Compound  Space group  System  Theory  Result  measured
ZrVSi2  Pmc21, No. 26  -  PET-MAD-S 1.6 (machine-learned potential)  lowest optical phonon at the zone centre (negative if imaginary) 136.9 cm⁻¹  -
Sc3In2N5  I4/mmm, No. 139  -  PET-OMAD-S (machine-learned potential)  lowest optical phonon at the zone centre (negative if imaginary) 94.80 cm⁻¹  -
BAlAsN  P3m1, No. 156  -  PBEsol  lowest optical phonon at the zone centre (negative if imaginary) 129.2 cm⁻¹  -
15R-carborundum  R3m, No. 160  +1% (0001) biaxial strain, out-of-plane dimension fixed  PBEsol  lowest optical phonon at the zone centre (negative if imaginary) 161.5 cm⁻¹; mean electronic relative permittivity 7.237; long-wavelength refractive index (mean over directions) 2.690; birefringence (extraordinary less ordinary index) 0.037  SiC (15-layer polytype, R3m): size of the birefringence 0.0474 (doped, at 584 nm, interference fringes in a prism); unstrained SiC (15R, R3m): electronic permittivity 6.52 (in the basal plane, 300 K), refractive index 2.65 (in the basal plane)
CaCdAsI  Pmm2, No. 25  -  PBEsol  lowest optical phonon at the zone centre (negative if imaginary) 27.01 cm⁻¹  -
Na2La2Sb2O  Imm2, No. 44  -  MACE-MPA-0 (machine-learned potential)  lowest optical phonon at the zone centre (negative if imaginary) 60.01 cm⁻¹  -
β-InSe  P63/mmc  -0.8% biaxial strain in the (0001) plane  LDA  lowest optical phonon at the zone centre (negative if imaginary) 17.32 cm⁻¹  -
NaAuSe  P4/nmm, No. 129  -  PBEsol  lowest optical phonon at the zone centre (negative if imaginary) -91.79 cm⁻¹  -
germanium monoselenide (GeSe)  -  two-dimensional (2D) nanosheet  PBE  lowest optical phonon at the zone centre (negative if imaginary) 73.90 cm⁻¹  -
Cd4HgS5  I-4, No. 82  -  Stillinger-Weber (force field)  lowest optical phonon at the zone centre (negative if imaginary) 100.7 cm⁻¹  -
InSbSeTe2  Imm2, No. 44  -  PET-MAD-S 1.6 (machine-learned potential)  lowest optical phonon at the zone centre (negative if imaginary) -37.37 cm⁻¹  -
TiRu  P4/nmm, No. 129  fixed TiCu cell  PBEsol  lowest optical phonon at the zone centre (negative if imaginary) 120.1 cm⁻¹  -
SiMoN2  R-3m, No. 166  -  MACE-MPA-0 (machine-learned potential)  lowest optical phonon at the zone centre (negative if imaginary) -43.39 cm⁻¹  -
LiScRu2O6  I-42m, No. 121  -  SevenNet-l3i5 (machine-learned potential)  lowest optical phonon at the zone centre (negative if imaginary) -245.8 cm⁻¹  -
ScCrH2  Pmmm, No. 47  -  PBEsol  lowest optical phonon at the zone centre (negative if imaginary) 166.2 cm⁻¹  -
Si2CO6  C222, No. 21  -  PBE  lowest optical phonon at the zone centre (negative if imaginary) -141.1 cm⁻¹; mean electronic relative permittivity 2.571  -
In2ClBr  P4/mmm, No. 123  -  MACE-MPA-0 (machine-learned potential)  lowest optical phonon at the zone centre (negative if imaginary) -42.71 cm⁻¹  -
In2SeS  -  two-dimensional (2D) nanosheet  PBE  lowest optical phonon at the zone centre (negative if imaginary) 39.17 cm⁻¹  -
CdZnSnO4  Pmc21, No. 26  -  CHGNet 0.3.0 (machine-learned potential)  lowest optical phonon at the zone centre (negative if imaginary) 27.71 cm⁻¹  -
AlCu  P63/mmc, No. 194  -  PBE  lowest optical phonon at the zone centre (negative if imaginary) 146.5 cm⁻¹  -
TiHfSiN  R3m  -  PET-MAD-S 1.6 (machine-learned potential)  lowest optical phonon at the zone centre (negative if imaginary) 155.7 cm⁻¹  -
TaSnS4  P-6m2, No. 187  -  PBE+D3(BJ)  lowest optical phonon at the zone centre (negative if imaginary) -25.79 cm⁻¹  -
B20 cobalt monosilicide  -  -  PBE  lowest optical phonon at the zone centre (negative if imaginary) 187.6 cm⁻¹  -
Ba2ZrSnO6  P4/mmm  +2.4% biaxial strain in the (110) plane, other dimensions held  PBEsol  lowest optical phonon at the zone centre (negative if imaginary) 70.53 cm⁻¹; mean electronic relative permittivity 4.763; long-wavelength refractive index (mean over directions) 2.183  -